DFT results

ordered PbS0.8Se0.2 (space group I4/mmm) by HISS → volume per atom 27 Å³ per atom
GdNbO4 (gadolinium orthoniobate) (space group P2/c) by r²SCAN → volume per atom 13 Å³ per atom
SrZnO2 (space group R-3m) by PET-OMAD-S (machine-learned potential) → volume per atom 18 Å³ per atom; vs experiment: SrZnO2 (Pnma): volume 13.90 Å³/atom (diffraction)
Y3As2Se (space group C2/m) by PET-OMat-S (machine-learned potential) → volume per atom 25 Å³ per atom
KCdP (space group P-6m2) by WC → volume per atom 28 Å³ per atom
ordered Rb0.5K0.5H (space group R3m) by r²SCAN → volume per atom 25 Å³ per atom
Zn3BeSeTe3 (space group Pmm2) by PET-MAD-S 1.6+D3(BJ) (machine-learned potential) → volume per atom 25 Å³ per atom
Cd3Hg2S4Se (space group R3m), +1% (0001) biaxial strain by LDA → volume per atom 25 Å³ per atom
AlB2-type TaB2 (space group P6/mmm) by MS1 → volume per atom 9 Å³ per atom; vs experiment: volume 8.90 Å³/atom (diffraction)
K2N3I (space group P4/mbm) by SevenNet-l3i5 (machine-learned potential) → volume per atom 25 Å³ per atom
ordered CdSe0.5Te0.5 (space group Pmn2_1) by PET-OMAD-S (machine-learned potential) → volume per atom 31 Å³ per atom
MoW2GeC4 (space group P3m1) by PET-OMat-S (machine-learned potential) → volume per atom 13 Å³ per atom
Zn4BeS3Te2 (space group R3m), +1% (10-10) biaxial strain by GGA-PBEsol → volume per atom 22 Å³ per atom
chalcostibite CuSbS2 (space group Pnma) by HSE → volume per atom 21 Å³ per atom; vs experiment: volume 20.69 Å³/atom (diffraction)
Ni2YSi2 (space group I4/mmm) by LDA → volume per atom 14 Å³ per atom; vs experiment: volume 14.97 Å³/atom (diffraction)
LiSbTe2 (space group P4mm) by BEEF-vdW → volume per atom 31 Å³ per atom
MnNi5 (space group P4/mmm) by GGA-PBEsol (remark: not the ground state) → volume per atom 10 Å³ per atom
NiPtCaSi2 (space group I-4m2) by LDA → volume per atom 16 Å³ per atom
Hg3SSe2 (space group Imm2) by PET-MAD-S 1.6+D3(BJ) (machine-learned potential) → volume per atom 28 Å³ per atom
CdMg3O4 (space group P-4m2) by r²SCAN-L → volume per atom 13 Å³ per atom
CdCaO2 (space group Pnma) by r²SCAN → volume per atom 14 Å³ per atom
PdLa2Mg2 (space group I4/mmm) by r²SCAN+SOC → volume per atom 27 Å³ per atom
ZnHg3TeSe3 (space group Cm) by Stillinger-Weber (force field) → volume per atom 28 Å³ per atom
ordered Sn0.5Ge0.5O2 (space group I4_1md) by MACE-MPA-0 (machine-learned potential) → volume per atom 11 Å³ per atom